| compound | space group | system | method | remark | result | experimental value |
|---|---|---|---|---|---|---|
| Fe7Co | Im-3m | Pt substituting for Co, 1 in 4 | DFT (LDA) | - | DOS near EF (about ±0.4 eV) 1.100 states/eV per atom; near-EF spin polarization 8.63 %; M_tot per cell 65.22 μB; max. atomic spin moment ms 2.181 μB | - |
| tetragonal Pb4FeRuTa2O12 | I4/mmm, no. 139 | - | DFT-r2SCAN | - | cell volume per atom 12.9 Å^3/atom | - |
| tetragonal CsAgO | I4/mmm, no. 139 | P at the O position, site fraction 1/12 | DFT-PBEsol | - | cell parameter a 10.28 angstrom; lattice parameter c 6.200 angstrom; ⟨dNN⟩ (dopant site, 2-fold coordination) 2.276 angstrom; change in average atomic volume 3.771 % | - |
| trigonal SnGe3Si8 | P3m1, no. 156 | P at the Si position (site 4 of 8), site fraction 1/24 | DFT-PBE | - | cell parameter a 3.995 angstrom; lattice parameter c 19.43 angstrom; ⟨dNN⟩ (dopant site, 4-fold coordination) 2.389 angstrom; change in average atomic volume -0.148 % | - |
| tetragonal silicon(IV) oxide (SiO2) | I-4, no. 82 | (1 1 0) slab, 12.5 Å thick | HSE06@PBE | - | IP 9.51 eV | SiO2 (amorphous): ionisation energy = 9.4 eV |
| monoclinic HfTiN2(0 1 0) slab | C2/m, no. 12 | 4.6 Å thick | DFT (LDA) | doubtful: it includes the strain energy of another functional's geometry | surface formation energy 3.45 J m-2 | - |
| C40 chromium disilicide(0001) slab | - | 8.5 Å thick | BLYP | doubtful: it includes the strain energy of another functional's geometry | surface formation energy 1.18 J m-2 | - |
| C54 titanium digermanide(0 1 0) slab | - | 10.7 Å thick | vdW-DF2 | - | work function Φ 4.59 eV | - |
| rhombohedral ScGaN2(10-10) slab | R-3m, no. 166 | 4.5 Å thick | DFT (LDA) | - | IP 3.34 eV | - |
| As2Se2S | - | 2D sheet | revTPSS | - | hole conductivity effective mass (directional harmonic mean) 0.390 mₑ | - |
| monoclinic SnPbGe2Se4 | Pm, no. 6 | - | rVV10 | - | hole conductivity effective mass (directional harmonic mean) 0.347 mₑ; VRH shear modulus G 13.60 GPa; E_Hill 35.18 GPa; maximum phonon frequency at Γ (simulation cell) 188.9 1/cm; Poisson's ratio (Voigt–Reuss–Hill average) 0.293 | - |
| triclinic Ti2NbAl9 | P-1, no. 2 | neutral vacant Al site (site 2 of 4), simulation box of 24 atoms | DFT-PBE | doubtful: it relaxed to a cell whose proportions differ from the given one's by over 8% | DOS near EF (about ±0.4 eV) 0.544 states/eV per atom | - |
| monoclinic GeSi2N4 | Pm, no. 6 | - | DFT-PBE | - | average distance d_avg from Ge to the 4 nearest atoms 1.826 angstrom | - |
| monoclinic TiTaGe2Si2(1 0 0) slab | C2, no. 5 | 6.4 Å thick | DFT-PBEsol | - | mean nearest-neighbor separation 2.567 angstrom; film thickness measured between the outermost atomic centers 4.699 angstrom; shortest nearest-neighbor distance 2.499 angstrom | - |
| hexagonal HfMoN2 | P-6m2, no. 187 | neutral native N interstitial, 36-atom cell, μi = μi(pure element) | revPBE | doubtful: it includes the strain energy of another functional's geometry | E_f 3.28 eV | - |
| Ti2CN | P4/mmm | neutral Ti vacancy (next to 4 C and 2 N), 32-atom cell, from the pure elements | WC | doubtful: it includes the strain energy of another functional's geometry | E_f 6.89 eV | - |
| rhombohedral Al2AsSb | R3m, no. 160 | Se at the Sb position, site fraction 1/7 | PET-OMAD-S (machine-learned potential) | - | energy of substitution -1.16 eV | - |
| triclinic HfZrTi2N4 | P-1, no. 2 | vanadium at the Ti position, site fraction 1/8 | DFT (LDA) | - | DOS near EF (about ±0.4 eV) 0.406 states/eV per atom | - |
| tetragonal CsKLiLaCl6 | I-4m2, no. 119 | - | DFT-PBE | - | theoretical electronic band gap 4.59 eV | - |
| orthorhombic lanthanum orthoantimonate (LaSbO4) | Pbcn, no. 60 | (1 0 0) slab, 8.1 Å thick | DFT-PBEsol | - | mean nearest-neighbor separation 2.022 angstrom; film thickness measured between the outermost atomic centers 7.575 angstrom; shortest nearest-neighbor distance 1.937 angstrom | - |
| trigonal In2Ga2S3Se | P3m1, no. 156 | neutral Ga on the In site (next to 1 In and 3 Se), referenced to the elemental phases, 32 atoms per supercell, biaxial ε∥ = +1.5% in (0001) | SevenNet-0+D3(BJ) (machine-learned potential) | - | E_f -0.29 eV | - |
| orthorhombic Ti3WCN(0 1 0) slab | Imm2, no. 44 | 4.3 Å thick | DFT-PBE | - | work function Φ 3.49 eV | - |
| vacancy-ordered double perovskite Rb2TiCl6 | Fm-3m | - | WC | - | cell volume per atom 27.3 Å^3/atom | volume = 27.13 Å³/atom (diffraction) |
| rhombohedral GeIn2Te4 | R-3m, no. 166 | - | DFT (LDA) | - | cell volume per atom 28.6 Å^3/atom | - |